Calculated properties

crystal & symmetry & system & theory & remark & result & expt. \\
\hline
RuNiGe2 & P21 & -2.4% biaxial strain in the (010) plane & DFT-PBEsol & - & unit-cell parameter a 4.583 Å; b 4.910 Å; unit-cell edge length c 4.622 Å; mass per unit volume 9.741 g/cc; nearest-neighbor distance averaged over all atoms 2.393 Å; shortest Ru–X distance (X in the first shell) 2.405 Å & - \\
BaY2FeO5 & #71 & - & DFT-PBEsol & - & formation enthalpy -2.8 eV atom⁻¹ & - \\
Mg5Zn2O7 & #166 & -0.75% uniaxial strain along [11-20] & rigid-ion Morse (force field) & - & volume per atom 9 A^3/atom & - \\
PdCd3 & #221 & - & DFT-PBE & - & mass per unit volume 9.650 g/cc; nearest-neighbor distance averaged over all atoms 3.000 Å; unit-cell parameter a 4.242 Å; average distance from the Cd site to its 12 nearest neighbors 3.000 Å & - \\
wurtzite BeO & P63mc & +1.6% uniaxial strain along [0001], other dimensions held & DFT-PBEsol & without LO-TO splitting & highest optical phonon frequency at Γ 861 1/cm & unstrained BeO (bromellite, P63mc): highest zone-centre phonon 1097 cm⁻¹ (Raman) \\
PbSiGe2 & #46 & Ima2 order & optB88-vdW & - & electronic density of states near the Fermi level (within about 0.4 eV) 0.152 states/eV per atom & - \\
Sb4Se2STe3 & #8 & +3% biaxial strain in the (010) plane & DFT-PBEsol & - & unit-cell parameter a 18.86 Å; b 4.115 Å; unit-cell edge length c 7.637 Å; mass per unit volume 6.000 g/cc; nearest-neighbor distance averaged over all atoms 2.738 Å; shortest S–X distance (X in the first shell) 2.582 Å & - \\
HgPbO3 & R32 & -2% biaxial strain in the (0001) plane & DFT-r2SCAN & - & volume per atom 14 A^3/atom & - \\
alpha-NaOH & Cmcm & - & DFT-PBE & doubtful & directionally averaged hole effective mass (harmonic mean) 1.424 m0 & - \\
CrB-type NiB & - & - & WC & - & electronic density of states near the Fermi level (within about 0.2 eV) 0.284 states/eV per atom; mean Fermi velocity ⟨v_F⟩ 4.752 10⁵ m/s & - \\
K4HgAs2 & #166 & - & revPBE & - & volume per atom 39 A^3/atom & volume 37.93 Å³/atom (diffraction) \\
RuAl2 & #139 & - & DFT-PBEsol & without LO-TO splitting & highest optical phonon frequency at Γ 452 1/cm & - \\
Cu7AuIn4 & #10 & - & WC & - & electronic density of states near the Fermi level (within about 0.4 eV) 0.238 states/eV per atom & - \\
In4PAs3 & Amm2 & - & GFN1-xTB (tight binding) & - & volume per atom 28 A^3/atom & - \\
Mg2InGa3O8 & #166 & - & DFT-r2SCAN & - & average electron effective mass 0.29 m0 & - \\
marcasite-type RuSb2 & - & - & DFT-r2SCAN & - & volume per atom 21 A^3/atom & volume 21.05 Å³/atom (diffraction) \\
CaSrZr2O6 & P4/mmm & - & revTPSS & doubtful & directionally averaged hole effective mass (harmonic mean) 1.242 m0 & - \\
BaSrCrO4 & #33 & - & PBE+U & - & maximum site-projected spin moment 1.960 Bohr magnetons & - \\
B2 FeTi & - & - & DFT-PBE & - & volume per atom 13 A^3/atom & volume 13.18 Å³/atom (diffraction) \\
V3Mn3Sn2 & #6 & at 7.5 GPa & DFT-PBEsol & - & electronic density of states near the Fermi level (within about 0.2 eV) 0.830 states/eV per atom; degree of spin polarisation around E_F 4.46 %; maximum site-projected spin moment 1.347 Bohr magnetons & - \\
Ga3PAs2 & #156 & P3m1 order with 17% unlike pairs & PET-MAD-S 1.6+D3(BJ) (machine-learned potential) & - & formation enthalpy -0.4 eV atom⁻¹ & - \\
Ga8Te3Se3S2 & #6 & +4.5% shear strain between [100] and [010] & PBE+D3 & - & directionally averaged hole effective mass (harmonic mean) 0.220 m0 & - \\
half-Heusler YPdBi & - & +3% uniaxial strain along [110], other dimensions held & PET-MAD-S 1.6 (machine-learned potential) & without LO-TO splitting & highest optical phonon frequency at Γ 150 1/cm & - \\
NbNI & #187 & - & rev-vdW-DF2 & - & volume per atom 20 A^3/atom & - \\
chalcopyrite ZnGeP2 & I-42d & +1.5% uniaxial strain along [001], other dimensions held & HSE06@PBE & - & theoretical lowest direct bandgap 2.168 eV & unstrained ZnGeP2 (I-42d): smallest direct gap 2.39 eV (300 K, reflectance spectra) \\
YTaO4 & #115 & at 8 GPa & PBE0@PBE & - & theoretical lowest direct bandgap 5.456 eV & YTaO4 (C2/c) at ambient pressure: band gap 5.0 eV (transmittance) \\
HfZrGe2O8 & P-4m2 & - & SevenNet-l3i5 (machine-learned potential) & - & minimum optical phonon frequency ω_min at the Γ point (imaginary modes negative) -90.04 1/cm & - \\
BaGa2As2 & #14 & at 3 GPa & HSE03 & doubtful: the k-points may have missed a band edge, or a crossing of bands & theoretical energy gap 1.6 eV & - \\
AlIn2Ga3N6 & #8 & +1.5% uniaxial strain along [100], other dimensions held & DFT-PBE & - & average electron effective mass 0.12 m0 & - \\
Ba2ZrTiO6 & #99 & -3.6% biaxial strain in the (001) plane & r²SCAN+rVV10 & - & theoretical lowest direct bandgap 2.780 eV & - \\
SnWO5 & #5 & - & DFT-r2SCAN & - & average distance from the Sn site to its 6 nearest neighbors 2.065 Å & - \\
CsCl-type NiAl & - & +1% uniaxial strain along [110] & WC & - & electronic density of states near the Fermi level (within about 0.2 eV) 0.425 states/eV per atom; mean Fermi velocity ⟨v_F⟩ 6.924 10⁵ m/s & - \\